First-principles data

Task: estimate the r²SCAN result for VLa2O5 in I4mm.
Answer: density 5.93 g/cm³, energy above competing phases 113 meV/atom and cohesive energy 6.64 eV/atom

Task: estimate the r²SCAN result for Ca2Ge in Fm-3m.
Answer: density 2.75 g/cm³, energy above competing phases -75 meV/atom and cohesive energy 3.41 eV/atom

Q: What does GGA-PBE give for Ga2NiCoSc2 in Pmc21?
A: The theoretical band gap is 0.00 eV.

Experiment gives LaKS2 (R-3m) a volume of 28.79 Å³/atom (300 K, diffraction).
Q: What does GGA-PBE give for LaKS2 in P3m1?
A: The volume is 29.7 Å³/atom.

Q: What does GGA-PBE give for Cr2MoO6 in P312?
A: The density is 5.36 g/cm³, the energy above competing phases is 74 meV/atom and the cohesive energy is 5.60 eV/atom.

In experiments on FeS (troilite), the bulk modulus is 82 GPa (single crystal, isothermal, diamond-anvil XRD).
Task: estimate the r2SCAN+rVV10 result for FeS in I-4m2.
Answer: bulk modulus 66 GPa

Q: What does r2SCAN+rVV10 give for BaIBr in P-62m?
A: The formation energy is -2.36 eV/atom.

Q: What does r2SCAN+rVV10 give for GaK2Cl5 in C2/c?
A: The formation energy is -1.83 eV/atom.

Task: estimate the HSE result for Lu2SnS4 in Fd-3m.
Answer: theoretical band gap 2.09 eV

Measurements on GaAgS2 (I-42d) find a density of 4.72 g/cm³ (chalcopyrite, X-ray).
Q: What does r2SCAN+rVV10 give for tetragonal GaAgS2?
A: The density is 4.73 g/cm³ and the cohesive energy is 3.71 eV/atom.

Task: estimate the r²SCAN result for RuNaO3 in Fd-3m.
Answer: density 4.45 g/cm³, energy above competing phases 74 meV/atom and cohesive energy 4.51 eV/atom

Task: estimate the HSE result for SiAsH in R3.
Answer: theoretical least direct gap 3.23 eV